Benchmark for LaCoB5O10 (P21/c)

Volume: expt.: 9.59 Å³/atom (diffraction) | calculated: r2SCAN+U 9.38 Å³/atom